We ran rev-vdW-DF2 on ScGe₂SbTe₅ [#156] (at p = 0.5 GPa) and found that its V/N is 28.8 Å³/atom.
When Ti3MoCo8 [R3m] is calculated with PBEsol, the V/N is 11.7 Å³/atom.
We ran PBEsol on InAl₂P₂As [#44] and found that its V/N is 22.7 Å³/atom.
When ZrW [#65] is calculated with PET-OMat-S (machine-learned potential), the V/N is 18.6 Å³/atom.
We ran SevenNet-l3i5 (machine-learned potential) on HfSiC₂ [#156] and found that its V/N is 13.3 Å³/atom.
We ran WC on Pt₂GaSb [#31] (biaxially strained by -1.2% in the (001) plane) and found that its V/N is 17.9 Å³/atom.
We ran PBEsol on zinc-blende AlAs [F-43m] and found that its V/N is 22.9 Å³/atom. Experimentally, it has a volume of 22.67 Å³/atom (diffraction).
We ran MACE-MPA-0+D3(BJ) (machine-learned potential) on ZnTeO₄ [#216] and found that its V/N is 27.7 Å³/atom.
When anatase-type ZrO2 [I41/amd] is calculated with PBEsol, the V/N is 14.2 Å³/atom. Experiment gives ZrO2 (P21/c) a volume of 11.88 Å³/atom (diffraction).
When K₆IrCrF₁₂ [#166] (at p = 2 GPa) is calculated with PBE, the V/N is 17.1 Å³/atom.
When MoP [#187] is calculated with PBE, the V/N is 14.5 Å³/atom. Measurements on it find a volume of 14.35 Å³/atom (diffraction).
We ran PBEsol on Pt₃Zn₃Ge₂ [#6] and found that its V/N is 15.6 Å³/atom.
We ran PW91 on Sn₄C₃Ge [#156] (biaxially strained by +1.5% in the (11-20) plane) and found that its V/N is 19.8 Å³/atom.
When In₃N₂As [#44] is calculated with PBEsol, the V/N is 18.8 Å³/atom.
We ran PBEsol on defect chalcopyrite CdAl2S4 [I-4] (+2% biaxial strain in the (110) plane) and found that its V/N is 22.7 Å³/atom. As measured, unstrained CdAl2S4 (I-4) has a volume of 22.82 Å³/atom (diffraction).
We ran PBE+D3(BJ) on SnPt2S6 [P-3m1] and found that its V/N is 19.1 Å³/atom.